We ran DFT (PBEsol) on a neutral missing tin atom (site 4 of 4) in Sn9 Sr1 Y2 (P4/mmm, no. 123) (24-site supercell, all Δμ = 0 relative to the elemental phases) (remark: doubtful) and found that its formation energy E_f is 0.93 eV.
We ran DFT (r2SCAN) on Br3 Ca2 Cd1 Sb1 (P4/mmm, no. 123) and found that its mass density is 4.140 g/cc, its average nearest-neighbor distance is 2.893 Å, its cell length a is 6.237 Å, its lattice constant c is 5.712 Å, its avg. distance from Ca to its 6 NNs is 3.031 Å and its avg. distance from Cd to its 6 NNs is 3.031 Å.
When the (001) facet of scheelite scandium vanadate (slab thickness = 13.2 Å) is calculated with DFT (PBEsol), the surface energy is 0.63 J/m2.
When the (010) facet of stannous oxide (SnO) (P2_12_12_1, no. 19) (slab thickness = 5.4 Å) is calculated with sX-LDA, the ionization potential is 5.72 eV. Experiment gives SnO (P4/nmm) an ionisation energy of 4.65 eV (film, p-type, measured in air, photoelectron spectroscopy in air).
We ran DFT (r2SCAN) on platinum substituting for copper (site 2 of 3) in Ag2 Co3 Cu3 (P3m1, no. 156) (doped with 8.33% platinum) and found that its electronic DOS in a window of about ±0.4 eV centered on the Fermi energy is 0.562 states/eV per atom, its spin polarization near EF is -47.14 %, its M_tot per cell is 23.34 Bohr magnetons and its largest local magnetic moment (spin contribution) is 2.038 Bohr magnetons.
We ran hybrid DFT (HSE06) on the (010) facet of Co1 Ni1 W2 (C2/m, no. 12) (slab thickness = 8.3 Å) and found that its theoretical VBM–CBM gap is 0.00 eV.
When a neutral missing tellurium atom (site 4 of 4) in Mo1 Te8 Ti1 W2 (P-6m2, no. 187) (simulation box of 36 atoms) is calculated with r²SCAN+rVV10, the average nearest-neighbor outward relaxation at the defect site is 0.814 Å and the max. displacement of host atoms is 1.760 Å.
When C2 Ga1 S1 Ti4 (P-6m2, no. 187) is calculated with rev-vdW-DF2, the electronic DOS in a window of about ±0.4 eV centered on the Fermi energy is 0.355 states/eV per atom.
We ran PET-OMAD-S (machine-learned potential) on In7 Te4 Tl1 (Cm, no. 8) and found that its bulk modulus is 29 GPa.
When a neutral missing lead atom in Pb1 Sr3 Te4 (P4/mmm, no. 123) (32-site supercell, all Δμ = 0 relative to the elemental phases) is calculated with r²SCAN+rVV10, the formation energy E_f is 2.94 eV.
When antimony substituting for selenium (3-fold site) in digallium triselenide (Ga2Se3) (I4_1md, no. 109) (on 1 of 24 sublattice sites) is calculated with hybrid DFT (HSE06) (remark: doubtful: it includes the strain energy of another functional's geometry), the substitution energy is 2.23 eV.
When Sn substituting for Ge (site 1 of 3) in SiGe (P-6m2) (1 in 24) is calculated with DFT (LDA) (remark: doubtful: it includes the strain energy of another functional's geometry), the substitution energy is 0.44 eV.
When the (100) surface of SrS3 (P-421m) (10.0 Å film) is calculated with evGW0@PBEsol, the theoretical minimum vertical band gap is 3.330 eV.
We ran DFT (r2SCAN) on Nb2 O6 V1 (P4_2/mnm, no. 136) (remark: not the ground state) and found that its cell length a is 4.766 Å and its lattice constant c is 9.067 Å.
We ran DFT (r2SCAN) on Sr3TaNbO8 (R3m) (remark: doubtful: two programs disagree under PBEsol) and found that its extinction coefficient at 193 nm is 0.705.
When neutral nitrogen at an interstitial site in Co6 Ir1 Pt1 (P-6m2, no. 187) (24-site supercell, all Δμ = 0 relative to the elemental phases) is calculated with hybrid DFT (HSE06) (remark: doubtful: it includes the strain energy of another functional's geometry), the formation energy E_f is 0.16 eV.
We ran rVV10 on Cl1 Er1 H1 (R-3m, no. 166) and found that its net magnetic moment μ is 0.89 μB/atom.
When Ag5In2Sn (Pmmm) is calculated with PET-OMAD-S (machine-learned potential), the bulk modulus is 82 GPa.
When Ir4 Ni1 Ru4 (I4/mmm, no. 139) is calculated with SevenNet-l3i5 (machine-learned potential) (remark: without LO-TO splitting), the highest Γ-point phonon frequency is 233 cm-1.
When a neutral O interstitial in In5Al3As4Sb4 (R3m) (48-atom cell, from the pure elements) is calculated with SCAN+rVV10 (remark: doubtful: it includes the strain energy of another functional's geometry), the formation energy E_f is -1.23 eV.
When Al2 Si3 U3 (I4cm, no. 108) is calculated with PBEsol+SOC (remark: doubtful: the result may owe much to the strain of another method's geometry), the largest local magnetic moment (spin contribution) is 1.216 Bohr magnetons.
We ran optB88-vdW on a two-dimensional structure of 1T'-tungsten telluride (P2_1/m, no. 11) (1L) and found that its work function φ is 4.55 eV. As measured, WTe2 (Pmn21) has a work function of 4.9 eV ((001) face, laser ARPES).
When Al1 Sb1 Te1 Zn1 (R3m, no. 160) is calculated with PET-OMAD-S (machine-learned potential), the lowest zone-center optical phonon frequency (negative if imaginary) is 47.22 cm-1.
We ran optPBE-vdW on the (100) facet of Cl4 Cs2 F2 Ge1 (I4/mmm, no. 139) (slab thickness = 14.0 Å) (remark: doubtful: it includes the strain energy of another functional's geometry) and found that its surface energy is 0.21 J/m2.